Computed values

## CoPd2Ni (space group I4/mmm)
LDA results
elastic constant C12: 184.3 GPa
elastic constant C13: 195.7 GPa
elastic constant C33: 310.9 GPa
elastic constant C44: 140.4 GPa
largest spin moment on one atom: 1.883 μB
magnetocrystalline anisotropy (positive for an easy axis): 0.008 meV/atom

## NpN (space group Fm-3m)
LDA results
elastic constant C12: 118.9 GPa
elastic constant C44: 56.23 GPa
largest spin moment on one atom: 2.179 μB
Poisson's ratio (Hill average): 0.329
longitudinal speed of sound in a polycrystal: 4.668 km/s
transverse speed of sound in a polycrystal: 2.355 km/s
measured: ordered moment = 1.4 μB (for Np)

## CdNi3 (space group I4/mmm), on the lattice of Ni3Ga
PBEsol results
elastic constant C12: 250.9 GPa
elastic constant C13: 293.3 GPa
elastic constant C33: 350.6 GPa
elastic constant C44: 146.9 GPa
largest spin moment on one atom: 0.300 μB
Poisson's ratio (Hill average): 0.384

## Rh2CrCa (space group P4/mmm)
PBEsol results
elastic constant C12: 76.96 GPa
elastic constant C13: 103.7 GPa
elastic constant C33: 210.5 GPa
elastic constant C44: 53.45 GPa
largest spin moment on one atom: 1.872 μB
Poisson's ratio (Hill average): 0.318

## CoPtAs (space group F-43m)
PBEsol results
elastic constant C12: 195.6 GPa
elastic constant C44: 47.97 GPa
largest spin moment on one atom: 0.213 μB
Poisson's ratio (Hill average): 0.452
longitudinal speed of sound in a polycrystal: 4.260 km/s
transverse speed of sound in a polycrystal: 1.265 km/s

## MnS (space group P63/mmc)
PBEsol results
remark: not the ground state
elastic constant C12: 95.86 GPa
elastic constant C13: 104.9 GPa
elastic constant C33: 277.4 GPa
elastic constant C44: 117.3 GPa
largest spin moment on one atom: 1.886 μB
Poisson's ratio (Hill average): 0.255
measured: MnS (α, Fm-3m): ordered moment = 5 μB (for Mn, 4.2 K)

## D03 Fe3Si
PBEsol results
elastic constant C12: 186.8 GPa
elastic constant C44: 161.2 GPa
largest spin moment on one atom: 2.451 μB
Poisson's ratio (Hill average): 0.292
measured: C12 = 156 GPa (single crystal, 293 K, ultrasonic), C44 = 135 GPa (single crystal, 293 K, ultrasonic), ordered moment = 1.2 μB (for Fe)

## IrFeTaTi (space group F-43m)
r2SCAN results
elastic constant C12: 176.3 GPa
elastic constant C44: 84.27 GPa
largest spin moment on one atom: 2.079 μB
Poisson's ratio (Hill average): 0.343
longitudinal speed of sound in a polycrystal: 4.954 km/s
transverse speed of sound in a polycrystal: 2.420 km/s

## NaCl-type SrO
N12 results
remark: doubtful
elastic constant C12: 49.92 GPa
Poisson's ratio (Hill average): 0.235
longitudinal speed of sound in a polycrystal: 5.790 km/s
measured: C12 = 46 GPa (rocksalt), Poisson's ratio = 0.21 (cubic, polycrystal, 293 K), longitudinal speed of sound = 5.817 km/s (rock salt, single crystal, 298 K, Hill average from single-crystal constants, ultrasonic pulse)

## Cu2CoBa (space group R-3m)
PBEsol results
elastic constant C12: 53.44 GPa
elastic constant C13: 17.17 GPa
elastic constant C33: 108.6 GPa
elastic constant C44: 7.97 GPa
largest spin moment on one atom: 1.072 μB
Poisson's ratio (Hill average): 0.327

## AlNiMnNb (space group F-43m), on the lattice of NbMnIrAl
r2SCAN results
elastic constant C12: 98.24 GPa
elastic constant C44: 82.81 GPa
largest spin moment on one atom: 2.724 μB
Poisson's ratio (Hill average): 0.323

## full-Heusler AlCo2Mn
r2SCAN results
elastic constant C12: 149.7 GPa
elastic constant C44: 168.9 GPa
largest spin moment on one atom: 2.918 μB
Poisson's ratio (Hill average): 0.249
longitudinal speed of sound in a polycrystal: 6.935 km/s
transverse speed of sound in a polycrystal: 4.007 km/s

## NiCrHf2 (space group P4/mmm), on the lattice of Hf2CrPt
PBEsol results
elastic constant C12: 93.35 GPa
elastic constant C13: 80.48 GPa
elastic constant C33: 180.3 GPa
elastic constant C44: 47.06 GPa
largest spin moment on one atom: 0.932 μB
Poisson's ratio (Hill average): 0.328

## GaCoRuNb (space group F-43m)
r2SCAN results
elastic constant C12: 187.4 GPa
elastic constant C44: 112.6 GPa
largest spin moment on one atom: 1.190 μB
Poisson's ratio (Hill average): 0.340
longitudinal speed of sound in a polycrystal: 5.790 km/s
transverse speed of sound in a polycrystal: 2.851 km/s

## MnTiSb2 (space group P-3m1)
PBEsol results
elastic constant C12: 55.48 GPa
elastic constant C13: 67.13 GPa
elastic constant C33: 120.8 GPa
elastic constant C44: 93.81 GPa
largest spin moment on one atom: 3.056 μB
Poisson's ratio (Hill average): 0.260

## Ni2RhFe (space group P4/mmm)
r2SCAN results
elastic constant C12: 200.6 GPa
elastic constant C13: 166.1 GPa
elastic constant C33: 309.6 GPa
elastic constant C44: 137.9 GPa
largest spin moment on one atom: 3.236 μB
Poisson's ratio (Hill average): 0.300